formula  space group  theory  atomic volume [Å³ per atom]  expt.
Na2Gd2Sb2Se9  C2/m  r²SCAN+rVV10  26  -
HfZr3Si2  Fmm2, orthorhombic  r²SCAN+rVV10  19  -
MgZn3Se4  I-42m, tetragonal  HSEsol  23  -
BiIn24As7O56  C2, monoclinic  r²SCAN  12  -
Tl2Hf5N3  R-3m, rhombohedral  r²SCAN  16  -
NaAg8Al4  I4/mmm, tetragonal  r²SCAN+rVV10  17  -
Nd2Mn3CuGe4  P-4m2  r²SCAN  19  -
CaBi2O4  C2/c, monoclinic  HSE  18  -
Tb2Er3Si4  P21/c  r²SCAN  23  -
FeCo8  I4/mmm, tetragonal  r²SCAN  11  -
Rb2B2Se7  C2/c  r²SCAN  29  volume = 27.76 Å³/atom (diffraction)
In3SbS6  P2_1/m, monoclinic  r²SCAN+rVV10  23  -
CaYHfCu4Ge4  Imm2, orthorhombic  r²SCAN  17  -
Bi4Zr3O12  Ccc2  HSE  15  -
MgCo16Ge7O32  Cm  HSE  10  -
CaGeN2  I-42d, tetragonal  r²SCAN+rVV10  13  -
SrMg4Sn2  P42/mnm  r²SCAN  26  -
InGeS3  P-31m, trigonal  HSE06+D3  21  -
TiV2B6  P6/mmm  r²SCAN  8  -
Cs2PtAs2  Cmcm, orthorhombic  r²SCAN  34  -
BaGa2Ge2O8  C2/c, monoclinic  r²SCAN  16  volume = 15.65 Å³/atom (diffraction)
Y2Pt7Ga12  P-6, hexagonal  r²SCAN  17  -
Cd31Be8RuTe40  P1, triclinic  r²SCAN+rVV10  32  -
Zn2Ge2AsP3  C2  r²SCAN  21  -